Calculated properties

| compound | space group | system | method | result | expt. |
|---|---|---|---|---|---|
| GdIr$_{3}$Pt$_{2}$ | Cmmm, no. 65 | - | PBEsol | a-axis length 5.247 Å; b-axis length 9.085 Å; c-axis lattice parameter 4.344 Å; crystallographic density D$_{x}$ 18.03 g/cm³; average nearest-neighbor distance 2.699 Å; average distance from Ir to its 8 nearest neighbors 2.636 Å | - |
| HfZrSe$_{2}$Te$_{2}$ | Cm, no. 8 | -3% equibiaxial strain in (100) | r2SCAN+D3(BJ) | a-axis length 14.71 Å; b-axis length 3.759 Å; c-axis lattice parameter 6.508 Å; crystallographic density D$_{x}$ 7.032 g/cm³; average nearest-neighbor distance 2.719 Å; minimum first-shell distance around Zr 2.664 Å | - |
| HgZn$_{3}$S$_{3}$Se | R3m, no. 160 | - | HSE06 | a-axis length 3.965 Å; c-axis lattice parameter 39.07 Å; crystallographic density D$_{x}$ 5.356 g/cm³; average nearest-neighbor distance 2.376 Å | - |
| La$_{3}$YSb$_{4}$ | Cmmm, no. 65 | - | r²SCAN | a-axis length 9.159 Å; b-axis length 12.95 Å; c-axis lattice parameter 4.583 Å; crystallographic density D$_{x}$ 6.065 g/cm³; average nearest-neighbor distance 3.210 Å | - |
| Lu2BiAsO8 | C2 | +1.2% biaxial strain in the (001) plane | r²SCAN | a-axis length 7.291 Å; b-axis length 11.17 Å | - |
| Cu3Au-type HfIr$_{3}$ | - | - | r²SCAN | a-axis length 3.942 Å; crystallographic density D$_{x}$ 20.47 g/cm³; average nearest-neighbor distance 2.788 Å; average distance from Hf to its 12 nearest neighbors 2.788 Å | a = 3.926 Å (diffraction) |
| Sc2WMo | P4mm | - | r²SCAN | a-axis length 3.224 Å; c-axis lattice parameter 7.557 Å; crystallographic density D$_{x}$ 7.814 g/cm³; average nearest-neighbor distance 2.778 Å | - |
| AgCu$_{4}$Al$_{3}$ | P3m1, no. 156 | - | r²SCAN | a-axis length 2.745 Å; c-axis lattice parameter 16.86 Å; crystallographic density D$_{x}$ 6.685 g/cm³; average nearest-neighbor distance 2.588 Å | - |
| CsRbPdH$_{2}$ | R3m, no. 160 | - | HSE06 | a-axis length 5.408 Å; c-axis lattice parameter 18.66 Å; crystallographic density D$_{x}$ 3.445 g/cm³; average nearest-neighbor distance 2.204 Å | - |
| Cu$_{2}$SiS$_{3}$ | Imm2, no. 44 | -0.75% equibiaxial strain in (010) | HSE06 | a-axis length 3.595 Å; b-axis length 11.05 Å; c-axis lattice parameter 5.325 Å; crystallographic density D$_{x}$ 3.945 g/cm³; average nearest-neighbor distance 2.180 Å; minimum first-shell distance around Si 2.084 Å | unstrained Cu2SiS3 (wurtzite, P63mc): density = 3.81 g/cm³ (high-temperature modification) |
| PbGeSTe | Cm, no. 8 | - | PBEsol | a-axis length 7.299 Å; b-axis length 4.157 Å; c-axis lattice parameter 13.90 Å; crystallographic density D$_{x}$ 7.038 g/cm³; average nearest-neighbor distance 2.742 Å; ∠(a, c) of the conventional cell 100.4 ° | - |
| AlGe | P$\bar{1}$, no. 2 | - | PBEsol | a-axis length 4.241 Å; b-axis length 4.251 Å; c-axis lattice parameter 5.723 Å; crystallographic density D$_{x}$ 3.962 g/cm³; average nearest-neighbor distance 2.488 Å | - |
| Nb$_{5}$Cu | P4/mmm, no. 123 | - | r²SCAN | a-axis length 3.330 Å; c-axis lattice parameter 9.176 Å; crystallographic density D$_{x}$ 8.618 g/cm³; average nearest-neighbor distance 2.789 Å | - |
| cubic K$_{2}$LiAlH$_{6}$ | - | - | r²SCAN | a-axis length 7.776 Å; crystallographic density D$_{x}$ 1.669 g/cm³; average nearest-neighbor distance 2.004 Å; minimum first-shell distance around K 2.754 Å; distance from K to its farthest first-shell neighbor 2.754 Å | K2LiAlH6 (R-3m): density = 1.571 g/cm³ |
| Ti3MoIr2 | Cmmm | +0.5% biaxial strain in the (001) plane | r²SCAN | a-axis length 4.421 Å; b-axis length 13.22 Å; c-axis lattice parameter 3.089 Å; crystallographic density D$_{x}$ 11.48 g/cm³; average nearest-neighbor distance 2.675 Å; minimum first-shell distance around Ti 2.652 Å | - |
| cadmium monosulfide | R3m, no. 160 | - | r²SCAN | a-axis length 4.162 Å; c-axis lattice parameter 50.77 Å; crystallographic density D$_{x}$ 4.723 g/cm³; average nearest-neighbor distance 2.544 Å | CdS (greenockite, P63mc): density = 4.8 g/cm³ (specific gravity of mineral) |
| Hf$_{2}$AlSi$_{2}$ | Immm, no. 71 | - | r²SCAN | a-axis length 3.842 Å; b-axis length 5.567 Å; c-axis lattice parameter 7.755 Å; crystallographic density D$_{x}$ 8.812 g/cm³; average nearest-neighbor distance 2.554 Å | - |
| La$_{3}$ZnIn$_{2}$ | P4/mmm, no. 123 | - | r²SCAN | a-axis length 3.834 Å; c-axis lattice parameter 12.02 Å; crystallographic density D$_{x}$ 6.687 g/cm³; average nearest-neighbor distance 3.340 Å; minimum first-shell distance around Zn 3.246 Å; distance from Zn to its farthest first-shell neighbor 3.246 Å | - |
| strontium scandate | Ama2, no. 40 | +0.5% equibiaxial strain in (010) | r²SCAN | a-axis length 8.795 Å; b-axis length 9.428 Å; c-axis lattice parameter 5.768 Å; crystallographic density D$_{x}$ 3.354 g/cm³; average nearest-neighbor distance 2.036 Å; minimum first-shell distance around Sr 2.440 Å | unstrained SrSc2O4 (Pnma): density = 4.59 g/cm³ |
| ordered Zr$_{0.75}$Ti$_{0.25}$S$_{2}$ | R$\bar{3}$m, no. 166 | under 2 GPa pressure | r2SCAN+D3(BJ) | a-axis length 7.170 Å; c-axis lattice parameter 17.21 Å; crystallographic density D$_{x}$ 3.759 g/cm³; average nearest-neighbor distance 2.480 Å; minimum first-shell distance around Zr 2.533 Å; distance from Zr to its farthest first-shell neighbor 2.546 Å | - |
| hafnium germanate | Cmmm, no. 65 | +1% equibiaxial strain in (001) | r²SCAN | a-axis length 6.551 Å; b-axis length 6.690 Å; c-axis lattice parameter 3.026 Å; crystallographic density D$_{x}$ 7.892 g/cm³; average nearest-neighbor distance 1.942 Å; minimum first-shell distance around O 1.903 Å | - |
| YSF | P-6m2 | - | r²SCAN | a-axis length 3.902 Å; c-axis lattice parameter 3.836 Å; crystallographic density D$_{x}$ 4.594 g/cm³; average nearest-neighbor distance 2.488 Å; average distance from S to its 12 nearest neighbors 2.959 Å | YSF (hexagonal β, P63/mmc): density = 3.97 g/cm³ (X-ray density) |
| Cs$_{2}$GeF$_{2}$Cl$_{4}$ | I4/mmm, no. 139 | - | r²SCAN | a-axis length 7.055 Å; c-axis lattice parameter 10.29 Å; crystallographic density D$_{x}$ 3.361 g/cm³; average nearest-neighbor distance 2.425 Å; minimum first-shell distance around F 1.801 Å; distance from F to its farthest first-shell neighbor 1.801 Å | - |
| TiNb$_{2}$Al$_{9}$ | Fmmm, no. 69 | under 7.5 GPa pressure | r²SCAN | a-axis length 5.326 Å; b-axis length 8.427 Å; c-axis lattice parameter 15.97 Å; crystallographic density D$_{x}$ 4.415 g/cm³; average nearest-neighbor distance 2.652 Å; minimum first-shell distance around Ti 2.636 Å | - |
| RbVN$_{2}$ | I$\bar{4}$2d, no. 122 | - | r²SCAN | a-axis length 5.772 Å; c-axis lattice parameter 8.194 Å; crystallographic density D$_{x}$ 4.001 g/cm³; average nearest-neighbor distance 2.132 Å; average distance from Rb to its 20 nearest neighbors 3.452 Å | - |
| Fe3Co4Ga | P4/mmm | - | r²SCAN | a-axis length 4.013 Å; c-axis lattice parameter 5.695 Å; crystallographic density D$_{x}$ 8.562 g/cm³; average nearest-neighbor distance 2.450 Å | - |
| 2H beta-gallium monoselenide | - | - | r2SCAN+D3(BJ) | a-axis length 3.754 Å; c-axis lattice parameter 16.12 Å; crystallographic density D$_{x}$ 5.022 g/cm³; average nearest-neighbor distance 2.443 Å; minimum first-shell distance around Se 2.456 Å; distance from Se to its farthest first-shell neighbor 2.456 Å | a = 3.759 Å (β (GaS type), β assignment uncertain), density = 5.03 g/cm³ (hexagonal) |
| Ag$_{2}$CdGeS$_{4}$ | I$\bar{4}$, no. 82 | - | HSE06 | a-axis length 5.819 Å; c-axis lattice parameter 11.02 Å; crystallographic density D$_{x}$ 4.709 g/cm³; average nearest-neighbor distance 2.357 Å; minimum first-shell distance around Ag 2.553 Å; distance from Ag to its farthest first-shell neighbor 2.609 Å | Ag2CdGeS4 (orthorhombic): density = 4.827 g/cm³ (calculated from X-ray cell) |
| chalcopyrite BeSnP$_{2}$ | - | - | r²SCAN | a-axis length 5.407 Å; c-axis lattice parameter 10.88 Å; crystallographic density D$_{x}$ 3.962 g/cm³; average nearest-neighbor distance 2.278 Å | - |
| ordered PbGe$_{0.25}$Sn$_{0.75}$ | Cmm2, no. 35 | - | r²SCAN | a-axis length 9.319 Å; b-axis length 9.419 Å; c-axis lattice parameter 6.721 Å; crystallographic density D$_{x}$ 7.080 g/cm³; average nearest-neighbor distance 2.806 Å; minimum first-shell distance around Pb 2.789 Å | - |
| NiAs-type titanium(II) selenide | P6$_{3}$/mmc, no. 194 | +1% equibiaxial strain in (11$\bar{2}$0) | r²SCAN | a-axis length 3.444 Å; c-axis lattice parameter 6.814 Å; crystallographic density D$_{x}$ 6.077 g/cm³; average nearest-neighbor distance 2.608 Å; minimum first-shell distance around Ti 2.608 Å; distance from Ti to its farthest first-shell neighbor 2.618 Å | unstrained TiSe (NiAs type, P63/mmc): a = 3.572, c = 6.205 Å |
| Y$_{3}$Cu$_{2}$ | Cmmm, no. 65 | - | r²SCAN | a-axis length 4.475 Å; b-axis length 14.11 Å; c-axis lattice parameter 3.830 Å; crystallographic density D$_{x}$ 5.409 g/cm³; average nearest-neighbor distance 2.746 Å | - |